trigonal B₃P₂Sb in No. 156 (biaxial ε_∥ = +1.5%, (0001) plane) was studied in AM05, where its atomic volume equals 13.9 Å³ per atom.
rhombohedral zinc indium telluride in No. 160 was studied in rVV10, where its atomic volume equals 34.4 Å³ per atom.
orthorhombic Mg₄ZnO₅ in No. 71 (under an applied pressure of 4 GPa) was studied in WC, where its atomic volume equals 9.3 Å³ per atom.
As measured, unstrained BeO (P42/mnm) has a volume of 6.97 Å³/atom (diffraction). Within DFT (PBEsol), BeO in P42/mnm (+1.5% uniaxial strain along [100]) is found to have an atomic volume of 7.2 Å³ per atom.
In experiments on unstrained SiC (R3m), the volume is 10.35 Å³/atom (diffraction). Within non-SCC DFTB (tight binding), orthorhombic silicon carbide in No. 24 (biaxial ε_∥ = -1%, (001) plane) is found to have an atomic volume of 12.0 Å³ per atom.
Within DFT (PBEsol), orthorhombic InGa₃PAs₃ in No. 38 is found to have an atomic volume of 23.3 Å³ per atom.
Within r2SCAN+D3(BJ)-ATM, BaPdZn2Si in I4mm is found to have an atomic volume of 20.3 Å³ per atom.
Experiment gives Zr2Pd (I4/mmm) a volume of 19.87 Å³/atom (diffraction). MoSi2-type Zr₂Pd was studied in EAM (force field), where its atomic volume equals 21.0 Å³ per atom.
orthorhombic MgCd₃SeTe₃ in No. 25 (uniaxially strained by +1% along [010]) was studied in optPBE-vdW, where its atomic volume equals 34.3 Å³ per atom.
Cu2HgGeTe2SSe in Cm (+2.4% uniaxial strain along [001]) was studied in DFT (PBEsol), where its atomic volume equals 24.6 Å³ per atom.
Within GFN1-xTB (tight binding), rhombohedral Ge₃Si₂ in No. 166 (biaxial ε_∥ = +4.5%, (0001) plane) is found to have an atomic volume of 24.9 Å³ per atom.
Cd8S6SeTe in R3m (-2% uniaxial strain along [0001]) was studied in PET-OMAD-S (machine-learned potential), where its atomic volume equals 26.0 Å³ per atom.